Computed values

Compound, Symmetry, System, Theory, Remark, Maximum atom-resolved spin moment [Bohr magnetons], lab value
F6Na2Th, P-62m, "neutral Th-on-Na antisite, supercell size: 27 atoms", r²SCAN, doubtful, 0.500, -
CrCuO2, C2/m, -, PBE+U, -, 2.773, "CrCuO2 (R-3m): ordered moment = 2.8 μB (for Cr, give or take 0.2, the largest moment of an elliptical helix, at 5 K, by neutron diffraction, on a single crystal)"
Sr2MgReO6, Fm-3m, -, r²SCAN, -, 0.463, -
MnMoO4, P2/c, -, r²SCAN, not the ground state, 2.451, -
CrSiTe3, R-3, -, LDA, -, 2.824, "ordered moment = 2.8 μB (rhombohedral van der Waals layered, single crystal, for Cr, 2 K, isothermal magnetization)"
alpha-cristobalite SiO2, P41212, "Ga substituting for Si, 25% Ga", PBE, -, 0.151, -
PbBiFeZrO6, Imm2, -, mBJ, -, 4.073, -
Cu2FeSe4Sn, I-42m, -, HSE06, -, 3.444, -